Calculated properties

| formula | symmetry | system | observed | theory | remark | result |
|---|---|---|---|---|---|---|
| MgGe$_2$SnTe$_5$ | P3m1, trigonal | - | - | rev-vdW-DF2 | - | energy of formation -0.24 eV/atom |
| Ga$_4$P$_2$AsSb | Pm, monoclinic | - | - | DFT-PBE | without LO-TO splitting | top optical phonon 336 cm-1 |
| 51R-SiC | - | [0001] axis strained uniaxially by +0.75% | unstrained SiC (cubic, F-43m): smallest direct gap 6.0 eV (300 K) | r²SCANh | - | theoretical smallest direct gap 4.135 eV |
| InPO$_3$ | R3m, rhombohedral | +1.5% strain along the [11$\bar{2}$0] axis, no transverse cell relaxation | - | rev-vdW-DF2 | - | energy relative to the unstrained cell 0.848 meV/atom; uniaxial stress, positive in tension 2.002 GPa |
| Ca$_4$CBr$_4$ | I4/mmm, tetragonal | - | - | PET-MAD-S 1.6+D3(BJ) (machine-learned potential) | - | elastic constant C44 34.04 GPa; Poisson's ratio (Hill average) 0.257; longitudinal speed of sound in a polycrystal 4.702 km/s; transverse speed of sound in a polycrystal 2.689 km/s; elastic Debye temperature 306.9 K |
| TiWCo$_4$ | F$\bar{4}$3m, cubic | - | - | PET-OMat-S (machine-learned potential) | - | volume 12.1 Å³/atom |
| Ge$_2$Bi$_2$Te$_5$ | Cm, monoclinic | [100] axis strained uniaxially by +2.25% | - | DFT-PBEsol | - | volume 31.5 Å³/atom |
| Ga$_2$TeSe | P$\bar{6}$m2, hexagonal | pressurized to 4 GPa | GaTe0.5Se0.5 (alloy, monoclinic, C2/m): band gap 1.8 eV (nanostructure, photoluminescence) | HSE06@PBE | - | theoretical band gap 0.69 eV |
| GaAl$_3$O$_6$ | R$\bar{3}$, rhombohedral | ordering with R$\bar{3}$ symmetry, 50% of pairs unlike | - | PBEsol+D3 | doubtful: it includes the strain energy of another functional's geometry | energy of formation -2.84 eV/atom |
| Zr2TiPdSi4 | Pm | +3% uniaxial strain along [001] | - | AM05 | - | density of states within about 0.2 eV of the Fermi level 0.421 states/eV per atom |
| Cr$_2$O$_3$ | R$\bar{3}$c, rhombohedral | - | volume 9.66 Å³/atom (diffraction) | DFT-PBE | not the ground state | volume 9.9 Å³/atom |
| Hg$_2$Zn$_2$S$_3$Se | P3m1, trigonal | - | - | DFT-PBEsol | - | lowest optical phonon at the zone centre (negative if imaginary) 19.54 cm⁻¹ |
| AlGaAs$_2$ | Cm, monoclinic | ordering with Cm symmetry, 56% of pairs unlike | - | PET-OMat-S (machine-learned potential) | - | energy of formation -0.40 eV/atom |
| ScTaO$_4$ | P2$_1$, monoclinic | - | - | DFT-PBEsol | without LO-TO splitting | top optical phonon 811 cm-1 |
| TaMoS$_3$Se | P3m1, trigonal | - | - | DFT (LDA) | - | energy of formation -1.03 eV/atom |
| Sn$_3$SiO$_8$ | Cmmm, orthorhombic | - | - | DFT-PBE | - | theoretical band gap 1.33 eV |